First-principles data

With r²SCAN+U+rVV10, we obtain for TaCu2O4Cl (space group P-1) a computed minimum direct band gap of 1.81 eV. Calculations on Ga2MgS4 (space group R-3m) with HSE06+D3 yield a computed minimum direct band gap of 2.41 eV, a bandgap calculated with spin–orbit coupling (SOC) of 2.37 eV, a theoretical density of 3.47 g/cm³ and an E_hull (compound itself excluded from the hull) of 8 meV/atom. Calculations on ReN2H (space group P3m1) with DFT-HSE06 yield a computed minimum direct band gap of 2.65 eV. With DFT-HSE06, we obtain for BiO4N (space group P21/m) a computed minimum direct band gap of 4.24 eV and a bandgap calculated with spin–orbit coupling (SOC) of 3.81 eV. Calculations on Ca3MgSe4 (space group Cmmm) with DFT-HSE06 yield a computed minimum direct band gap of 3.11 eV and a bandgap calculated with spin–orbit coupling (SOC) of 2.97 eV. Calculations on Cd2FeB2F14 (space group P-1) with HSEsol yield a computed minimum direct band gap of 2.31 eV, a bandgap calculated with spin–orbit coupling (SOC) of 2.15 eV, a theoretical density of 3.65 g/cm³ and an E_hull (compound itself excluded from the hull) of 23 meV/atom. With r²SCAN+rVV10, we obtain for BiScO4 (space group P2/c) a computed minimum direct band gap of 1.72 eV. Calculations on Al8OsW11O48 (space group P1) with DFT-HSE06 yield a computed minimum direct band gap of 2.73 eV and a bandgap calculated with spin–orbit coupling (SOC) of 2.72 eV. Calculations on Ta2Ca2O7 (space group Fd-3m) with DFT-HSE06 yield a computed minimum direct band gap of 3.85 eV, a theoretical density of 6.48 g/cm³ and an E_hull (compound itself excluded from the hull) of 14 meV/atom. Calculations on ZnP2 (space group P41212) with DFT-HSE06 yield a computed minimum direct band gap of 2.25 eV. Experimentally, it has a smallest direct gap of 2.46 eV (optical spectra). With DFT-HSE06, we obtain for Al2Sr4Sb2Te3 (space group P63/mmc) a computed minimum direct band gap of 1.33 eV and a bandgap calculated with spin–orbit coupling (SOC) of 1.02 eV. Calculations on Mg3MoN4 (space group Pmn21) with DFT-HSE06 yield a computed minimum direct band gap of 4.33 eV and a bandgap calculated with spin–orbit coupling (SOC) of 4.24 eV. With DFT-HSE06, we obtain for VSi2O6 (space group P-1) a computed minimum direct band gap of 2.90 eV. With DFT-HSE06, we obtain for Mg2OTe (space group P4/nmm) a computed minimum direct band gap of 3.23 eV and a bandgap calculated with spin–orbit coupling (SOC) of 2.49 eV. With DFT-HSE06, we obtain for CaAs2O6 (space group C2/c) a computed minimum direct band gap of 5.20 eV. With DFT-HSE06, we obtain for Ti4Pb2O9F2 (space group C2/m) a computed minimum direct band gap of 4.08 eV. Calculations on Sr3GeSe4 (space group I-43m) with DFT-HSE06 yield a computed minimum direct band gap of 3.16 eV and a bandgap calculated with spin–orbit coupling (SOC) of 3.01 eV. Calculations on Ba2AcAlO5 (space group I4/mcm) with DFT-HSE06 yield a computed minimum direct band gap of 5.06 eV, a theoretical density of 7.05 g/cm³ and an E_hull (compound itself excluded from the hull) of 74 meV/atom. With DFT-r2SCAN, we obtain for In2GaAlN4 (space group I-4) a computed minimum direct band gap of 1.35 eV. Calculations on Ga3O7P (space group R3m) with DFT-HSE06 yield a computed minimum direct band gap of 5.43 eV and a bandgap calculated with spin–orbit coupling (SOC) of 5.43 eV. Calculations on Zn8I2O15 (space group P-31m) with DFT-HSE06 yield a computed minimum direct band gap of 2.14 eV and a bandgap calculated with spin–orbit coupling (SOC) of 1.97 eV. Calculations on SnGe2S6 (space group Fdd2) with DFT-HSE06 yield a computed minimum direct band gap of 3.42 eV and a bandgap calculated with spin–orbit coupling (SOC) of 3.40 eV. Calculations on CsSiB2 (space group I4/mmm) with DFT-HSE06 yield a computed minimum direct band gap of 0.70 eV. With DFT-HSE06, we obtain for W3Al4N8 (space group P63/mmc) a computed minimum direct band gap of 0.37 eV and a bandgap calculated with spin–orbit coupling (SOC) of 0.00 eV.